DFT results

Calculations on SrNi2 [P6/mmm] with DFT-r2SCAN yield a net magnetization of 0.00 μB/atom.
Calculations on TlGeI2Br [Cm] with r²SCAN+rVV10 yield an average volume per atom of 38.5 Å3/atom.
Calculations on rock-salt ZrC [Fm-3m] with DFT-PBEsol yield an average volume per atom of 12.7 Å3/atom. In experiments on ZrC (Fm-3m), the volume is 12.98 Å³/atom (298 K, diffraction).
With DFT-r2SCAN, we obtain for CsBO(OH)2 [Cmm2] a crystal density of 3.20 g/cm3 and a crystal binding energy relative to isolated atoms of 4.71 eV per atom.
Calculations on KNa2B3O6 [C2/c] with DFT-r2SCAN yield a crystal density of 2.47 g/cm3 and a crystal binding energy relative to isolated atoms of 5.65 eV per atom.
Calculations on SrGeTeS [Pmn21] with DFT-r2SCAN yield an average volume per atom of 27.9 Å3/atom.
Calculations on NaSbP2Se6 [P21] with at 0 K, r²SCAN+rVV10 yield a largest component of the clamped Pockels tensor of 24.94 pm/V, a maximum clamped electro-optic figure of merit n³r of 574.9 pm/V and a largest clamped electro-optic figure of merit n³r/ε with ε along the field of 35.47 pm/V.
Calculations on PdAg2Au [P4/mmm] with DFT-PBE yield a crystal density of 12.59 g/cm3, an energy relative to competing phases of -29 meV per atom, a crystal binding energy relative to isolated atoms of 3.04 eV per atom and a density of states at the Fermi level of 0.31 per eV per atom.
Calculations on ThHfN2F2 [P21] with DFT-HSE06 yield a net magnetization of 0.00 μB/atom.
Calculations on SrRuZnH6 [R3m] with DFT-r2SCAN yield a net magnetization of 0.00 μB/atom.
Calculations on Na2TiO3 [P21/c] (gap: G0W0) with the Bethe-Salpeter equation (on r²SCAN's bands, from G0W0's gap) yield a calculated lowest dipole-allowed excitonic transition energy (using the G_0W_0 gap) of 4.46 eV.
With DFT-r2SCAN, we obtain for elpasolite Cs2NaBiCl6 an electronic dielectric constant of 2.97.
Calculations on RbTiIO6 [P312] with an independent-particle absorption spectrum (r²SCAN, shifted to G0W0's gap) yield a calculated offset of the absorption edge above Eg of 0.69 eV.
With DFT-r2SCAN, we obtain for Cs2TlAlF6 [Fm-3m] an E_f of -3.21 eV per atom.
With r²SCAN+rVV10, we obtain for Na2CdSn [P63/mmc] an average volume per atom of 26.7 Å3/atom. Measurements on it find a volume of 27.25 Å³/atom (diffraction).
Calculations on MgRuSb [P4/nmm] with DFT-r2SCAN yield a direction-averaged CLTE at 300 K (full QHA with r2SCAN) of 10.2 ×10⁻⁶ K⁻¹ and a fraction of the positive contribution to thermal expansion canceled by modes with negative Grüneisen parameters at 300 K (r2SCAN) of 0.0 %.
With DFT-r2SCAN, we obtain for NaCuTiS3 [Pnma] a calculated Kane energy EP of the lowest direct interband transition of 0.00 eV.
Calculations on SrCdSbBr [P-3m1] with HSE06+D3 yield an average volume per atom of 31.3 Å3/atom.
With DFT-r2SCAN, we obtain for Ti2Nb2CN3 [R-3m] a calculated VBM–CBM gap of 0.00 eV.
Calculations on Nb2CS [R3m] with DFT-r2SCAN yield a net magnetization of 0.00 μB/atom.
Calculations on KMgBi [P4/nmm] with DFT-HSE06 yield a net magnetization of 0.00 μB/atom.
With HSE06+D3, we obtain for GaGeS [R-3m] a calculated minimum direct energy gap of 0.78 eV, a crystal density of 4.48 g/cm3 and an energy relative to competing phases of 59 meV per atom.
Calculations on Zn(ClO2)2 [C2] with DFT-r2SCAN yield a calculated minimum direct energy gap of 2.33 eV.
Calculations on Ca2P2Se6 [P21/c] with r²SCAN+rVV10 yield an E_f of -1.06 eV per atom.